crystal & space group & method & result & experiment \\
\hline
NbTaW2 & P4/mmm & PBE & N(E) within ~0.2 eV of EF 0.687 states/eV per atom; mean Fermi velocity ⟨vF⟩ 6.885 10⁵ m/s; isotropic shear modulus μ (Hill approximation) 79.65 GPa; Hill-averaged Young's modulus 215.1 GPa; stiffness matrix element C11 340.7 GPa; stiffness matrix element C12 199.4 GPa & - \\
Al & Fm-3m & r2SCAN & N(E) within ~0.2 eV of EF 0.359 states/eV per atom; Drude plasma energy ħω_p averaged over directions 12.33 eV; (ρλ)_avg over directions 5.408 10⁻¹⁶ Ω m² & plasma energy = 15.3 eV (Drude fit to optical data), product of resistivity and mean free path = 7.6 10⁻¹⁶ Ω m² (single crystal, by Fuchs' model, residual resistivity against thickness) \\